compound	symmetry	case	theory	remark	conduction band minimum below the vacuum level [eV]	measured
zinc-blende InSb	F-43m	(110) surface, 9.4 Å film	r²SCAN	-	3.85	electron affinity 4.59 eV (single crystal, (110) face, photoelectric threshold minus gap)
carbon	#227	(110) surface plane, hydrogen-terminated film, 7.5 Å thick	PBE	-	1.04	-
ordered HgS0.5Se0.5	#186	(10-10) surface plane, 7.5-Å-thick slab	PBE	-	5.04	-
In2GaP2As	Imm2	(100) surface, 6.2 Å film	HSE06@PBE	-	4.34	-
GeSSe	#156	freestanding sheet, 1-layer-thick film	PBE+D3	doubtful	5.51	-
wurtzite gallium nitride	-	(10-10) surface plane, 11.2-Å-thick slab	PBE	-	4.17	electron affinity 4.06 eV ((10-10) face, scanning tunnelling spectroscopy in vacuum)
SC16 aluminum arsenide	-	(001) surface plane, 3.5-Å-thick slab	r²SCAN	-	3.66	AlAs (F-43m): electron affinity 3.5 eV (300 K)
chalcopyrite CuGaSe2	I-42d	(110) surface, 7.8 Å film	PBE	-	3.79	CuGaSe2 (I-42d): electron affinity 4 eV